DFT results

formula  space group  system  functional  remark  result  observed
BaZnSi3  I4mm  -  MACE-MPA-0 (machine-learned potential)  without LO-TO splitting  top zone-centre optical mode 294 cm^-1  -
Y2AgGe  Amm2  -  DFT-PBEsol  -  bulk modulus K 78 GPa  -
CsNO2  Imm2  -  SevenNet-0 (machine-learned potential)  without LO-TO splitting  top zone-centre optical mode 1281 cm^-1  -
rhombohedral Cd2MgSe4Zn  R3m  -  DFT-HSE06  -  minimum optical phonon frequency ω_min at the Γ point (imaginary modes negative) 30.62 cm^-1  -
tetragonal AlBaMg  I4/mmm  -  optB88-vdW  -  average DOS within approximately ±0.2 eV of the Fermi level 0.726 states/eV per atom  -
orthorhombic Cu2MgS2Se2Si  Fmm2  -  DFT-r2SCAN  -  bulk modulus K 73 GPa  -
monoclinic As4S5 (tetraarsenic pentasulfide)  P21  on the lattice of P4S5  PET-OMAD-S+D3(BJ) (machine-learned potential)  -  minimum optical phonon frequency ω_min at the Γ point (imaginary modes negative) 36.84 cm^-1  -
monoclinic AsGa3InN3  Cm  +2% biaxial strain in the (010) plane  HISS  -  average DOS within approximately ±0.2 eV of the Fermi level 0.022 states/eV per atom; E_strain 11.26 meV/atom; average in-plane stress (tensile positive) 6.107 GPa  -
Sc2Cd2C  R-3m  -  DFT-HSE06  doubtful: it includes the strain energy of another functional's geometry  enthalpy of formation -0.44 eV per atom  -
orthorhombic Al4NiRhRu2  Pmm2  -  DFT-HSE06  -  computed bandgap 0.00 eV  -
SiGeO4  C2/c  -  PBEsol+D3(BJ)  doubtful: it includes the strain energy of another functional's geometry  formation energy referenced to the C2/c phases of SiO2 and GeO2 20.49 meV/atom  -
cubic CaSnSr  F-43m  -  DFT-HSE06  -  computed lowest direct bandgap 1.065 eV; shear modulus (VRH average) 19.35 GPa; E_Hill 47.45 GPa; single-crystal elastic constant C11 62.44 GPa; single-crystal elastic constant C12 12.08 GPa; single-crystal elastic constant C44 16.21 GPa  -
hexagonal Al3CuGe2Mg3  P-62m  -  optB88-vdW  doubtful: it includes the strain energy of another functional's geometry  enthalpy of formation -0.20 eV per atom  -
monoclinic AsISe2Sr4  P2/m  -  PET-OMat-S+D3(BJ) (machine-learned potential)  -  atomic volume 32.1 Å³/atom  -
zincblende zinc telluride  -  +1.2% uniaxial strain along [001]  bond-order (force field)  -  atomic volume 27.5 Å³/atom  unstrained ZnTe (F-43m): volume 28.22 Å³/atom (diffraction)
zincblende gallium(III) nitride  -  -  DFT-HSE06  -  computed lowest direct bandgap 3.052 eV  band gap 3.23 eV (cubic, 300 K)